Within GGA-PBEsol, ZnSnO3 (space group #12) is found to have a cell volume per atom of 12.2 Å³/atom.
The neutral Be vacancy in SiS2-type BeCl2 (beryllium-rich, 30 atoms/cell) was studied in MACE-MPA-0 (machine-learned potential) (remark: doubtful: it includes the strain energy of another functional's geometry), where its E_f equals 6.18 eV.
Within PET-OMat-S (machine-learned potential), the (001) surface of Co (space group Fm-3m) (14.0 Å film) is found to have an E_surf of 2.60 J m-2. When Co (Fm-3m) is measured, the mean surface energy is 2.282 J/m² (high temperature, near melting point).
A sheet of In6Te3Se2S (space group #8) (2-layer-thick film) was studied in PBE+D3(BJ), where its calculated direct gap E_g,dir equals 0.791 eV.
Within HSE06@PBE, a Mo-for-W substitution in CaWO4 (space group #88) (site fraction 1/4) is found to have a calculated widest band gap in the vicinity of the Fermi level of 5.462 eV and a calculated HOMO-LUMO gap of 5.462 eV.
Within GGA-PBE, a Zn-for-Al substitution (6-fold site) in Ga2Al2SiO8 (space group #8) (site fraction 1/4) is found to have a unit cell dimension a of 12.41 Å, a unit-cell parameter b of 2.956 Å, a c lattice constant of 9.365 Å, an average bond length at the dopant site (6 nearest neighbors) of 2.087 Å and an atomic volume change ΔΩ/Ω_0 of 2.823 %.
The (110) surface of RuNiAl3 (space group I4mm) (8.7 Å film) was studied in r²SCAN (remark: doubtful: it includes the strain energy of another functional's geometry), where its E_surf equals 1.75 J m-2.
IrNiGaBi (space group #31) was studied in r2SCAN+rVV10 (remark: doubtful: it includes the strain energy of another functional's geometry), where its formation enthalpy equals -0.10 eV atom⁻¹.
Within DFT-LDA, MnSe2(001) surface (space group #205) (8.7 Å thick film) (remark: not the ground state; doubtful: it includes the strain energy of another functional's geometry) is found to have an E_surf of 0.94 J m-2.
Within GGA-PBEsol, InMnO3 (space group #194) (remark: not the ground state) is found to have a density of states within about 0.4 eV of the Fermi energy of 0.167 states/eV per atom, a spin polarisation of the electronic states near the Fermi level of -2.74 % and a largest local spin magnetic moment μ_spin of 2.981 μ_B. Measurements on InMnO3 (hexagonal manganite, P63cm) find an ordered moment of 3.25 μB (for Mn, 1.5 K, neutron powder diffraction).
Within PBE+D3(BJ), Se (space group C2) is found to have a calculated energy gap of 0.47 eV. In experiments on Se (grey selenium), the band gap is 1.8 eV (300 K).
Within r²SCAN, Pt2NiCuAl5(11-20) surface (space group #156) (6.1 Å thick film) (remark: doubtful: it includes the strain energy of another functional's geometry) is found to have an E_surf of 1.44 J m-2.
Within PBE+D3(BJ), a sheet of HfSTe (space group #156) (4-layer-thick film) is found to have a cleavage energy E_cl of 0.45 J m-2.
Within r2SCAN+rVV10, the (11-20) surface of PbSnSTe (space group R3m) (4.3 Å film) is found to have an E_vac − E_CBM of 3.42 eV.
Within optB86b-vdW, PtCuAsS2 (space group #36) is found to have a density of states within about 0.4 eV of the Fermi energy of 0.204 states/eV per atom.
A sheet of CeLaTe6 (space group #38) (2-layer-thick film) was studied in DFT-LDA, where its calculated energy gap equals 0.00 eV.